Task: estimate the DFT-r2SCAN result for InB3P4 in P-4m2.
Answer: cell parameter a 3.373 angstrom and c-axis length 10.18 angstrom

Q: What does DFT-r2SCAN give for a (101) film of MnFe2Al3 (about 8 Å thick ({310} on the underlying cubic axes), with Cd for the outermost Al) (remark: doubtful: the cell isn't fully relaxed)?
A: The net magnetic moment μ is 1.4 μ_B/atom.

Q: What does DFT-HSE06 give for Zn2Hg2S3Se in No. 8?
A: The ΔEf is -0.6 eV per atom.

Q: What does DFT-PBEsol give for neutral Va(O) (next to 2 B) in SrBPO5 in No. 152 (24-atom supercell, referenced to the pure elements)?
A: The defect formation enthalpy ΔHf is 6.2 eV.

Task: estimate the DFT-HSE06 result for Ta3MoC4 in Pm-3m.
Answer: mean density of states in a window of roughly ±0.4 eV centred on EF 0.323 states/eV per atom

Q: What does DFT-PBEsol give for the (0 1 0) face of ZnSrO2 in No. 62 (6.6 Å thick)?
A: The surface energy is 1.0 J/m2.

Task: estimate the DFT-HSE06 result for the (0 1 0) face of AlZn2Rh3 in No. 65 (12.6 Å thick).
Answer: mean density of states in a window of roughly ±0.2 eV centred on EF 0.295 states/eV per atom

Q: What does DFT-PBEsol give for Cr3Ir in Pm-3n?
A: The mean atomic volume is 12 Å3/atom.
Experiment gives it a volume of 12.85 Å³/atom (diffraction).

Q: What does DFT (LDA) give for Sb(As) in wurtzite GaAs (sublattice concentration 1/24) (remark: doubtful: it includes the strain energy of another functional's geometry)?
A: The substitution energy is 0.6 eV.

Task: estimate the DFT-r2SCAN result for the (1 0 0) face of Ga2Ta4C in No. 55 (10.8 Å thick).
Answer: workfunction 4.2 eV

Task: estimate the PET-OMat-S (machine-learned potential) result for the (11-20) face of ZrScPSe in No. 160 (5.5 Å thick).
Answer: surface energy 1.2 J/m2

Q: What does r2SCAN+rVV10 give for the (110) surface of WRh in P4/mmm (9.7 Å film) (remark: doubtful: it includes the strain energy of another functional's geometry)?
A: The surface energy is 3.7 J/m2.

Task: estimate the HSE12 result for the (1 0 0) face of MnMg2Se3 in No. 44 (4.2 Å thick) (remark: not the ground state).
Answer: E_vac − E_CBM 3.0 eV

Task: estimate the DFT-r2SCAN result for Mo substituting for Ti (3-fold site) in Hf4Ti4C5 in R3m (6.25% Mo).
Answer: cell parameter a 6.343 angstrom, c-axis length 15.48 angstrom, mean dopant–neighbour distance over the 3 closest atoms 2.113 angstrom and lattice volume change on a per-atom basis -0.224 %

Task: estimate the PET-MAD-S 1.6 (machine-learned potential) result for LaAlS3 in R-3c.
Answer: ΔEf -1.9 eV per atom

Task: estimate the r2SCAN+SOC result for the (1 0 0) face of Pd8Mg in No. 139 (4.1 Å thick).
Answer: workfunction 4.5 eV

Q: What does DFT-PBEsol give for the (11-20) face of Sc4GaC2Bi in No. 187 (5.0 Å thick)?
A: The workfunction is 3.5 eV.

Task: estimate the DFT-HSE06 result for a neutral Ta-on-Ru antisite in Ta2Ru in Cmcm (36-atom cell, Ru-rich) (remark: doubtful: it includes the strain energy of another functional's geometry).
Answer: defect formation enthalpy ΔHf 0.8 eV

Task: estimate the r2SCAN+rVV10 result for neutral Va(O) (next to 2 Al) in AlLaGeO5 in No. 15 (32-atom supercell, referenced to the pure elements).
Answer: defect formation enthalpy ΔHf 7.1 eV

Q: What does DFT-r2SCAN give for SnIn3Cu4 in No. 25?
A: The mean density of states in a window of roughly ±0.4 eV centred on EF is 0.303 states/eV per atom.

Q: What does MACE-MPA-0 (machine-learned potential) give for RhIrLaAs2 in No. 129?
A: The lowest optical phonon frequency at Γ (imaginary shown as negative) is 51.01 cm^-1.

Task: estimate the DFT-HSE06 result for the (100) surface of LiAgMoO4 in I-4 (12.6 Å film).
Answer: average distance from each atom to its closest neighbor 1.857 angstrom, slab thickness between the outermost nuclei 12.65 angstrom and minimum nearest-neighbour distance 1.735 angstrom

Task: estimate the PET-OMAD-S (machine-learned potential) result for Re(Hf) in rock-salt HfN (sublattice concentration 1/16).
Answer: substitution energy 5.3 eV

Task: estimate the DFT-HSE06 result for Ag(Cu) in ZrCuNaS3 in No. 63 (sublattice concentration 1/6).
Answer: substitution energy 1.0 eV

Q: What does r2SCAN+D4 give for In(Zn) in ZnN6 in No. 1 (sublattice concentration 1/4)?
A: The calculated largest energy gap near the Fermi level is 1.516 eV and the calculated HOMO-LUMO energy gap ΔEHL is 0.814 eV.

Q: What does MS-B86bl give for neutral Sn(Ga) in SnGaZnSb3 in No. 44 (30-atom supercell) (remark: doubtful)?
A: The mean density of states in a window of roughly ±0.4 eV centred on EF is 0.157 states/eV per atom.

Task: estimate the DFT (LDA) result for Ag3AsO4 in P-43n.
Answer: mean density of states in a window of roughly ±0.4 eV centred on EF 0.317 states/eV per atom

Task: estimate the DFT-r2SCAN result for Y4As2SbBi in No. 10.
Answer: ΔEf -1.5 eV per atom

Q: What does SCAN give for Al3FeTi3Si2 in No. 189?
A: The ΔEf is -0.5 eV per atom.

Q: What does r2SCAN+D3(BJ) give for a vanadium atom occupying a Zr lattice site in ZrTeSe4 in No. 10 (sublattice concentration 1/4)?
A: The R at 589 nm is 42.10 %, the RI at 589 nm is 3.733, the extinction coefficient at 589 nm is 1.841, the RI at 193 nm is 0.932 and the extinction coefficient at 193 nm is 1.612.

Q: What does optPBE-vdW give for Ge(In) in InPd3 in No. 221 (sublattice concentration 1/8)?
A: The substitution energy is 0.3 eV.

Q: What does r2SCAN+D3(BJ)-ATM give for Al5CuRh6 in No. 65?
A: The ΔEf is -1.0 eV per atom.